{"formula": "TeO3", "sg": "P6322", "xc": "HSE06", "computed bandgap energy [eV]": 1.96, "measured": "TeO3 (VF3-type rhombohedral (phase I, beta-TeO3), R-3c): band gap 3.25 eV (powder)"}
{"formula": "Zr12O13", "sg": "#5", "xc": "HSE06", "computed bandgap energy [eV]": 0.33}
{"formula": "Cd9O2S7", "sg": "#4", "xc": "HSE06", "computed bandgap energy [eV]": 1.81}
{"formula": "WRe3CoIr3", "sg": "P-6m2", "xc": "r2SCAN", "computed bandgap energy [eV]": 0.00}
{"formula": "Sr5Cd3Sb3F7", "sg": "#129", "xc": "HSE06", "computed bandgap energy [eV]": 1.73}
{"formula": "ScNi6In6", "sg": "P6/mmm", "xc": "r2SCAN", "computed bandgap energy [eV]": 0.00}
{"formula": "Na5Mg6Zn4Al5S20", "sg": "#8", "xc": "DD-r2SCANH with spin-orbit coupling", "computed bandgap energy [eV]": 2.82}
{"formula": "NaMgZnAlS4", "sg": "#82", "xc": "DD-r2SCANH with spin-orbit coupling", "computed bandgap energy [eV]": 5.09}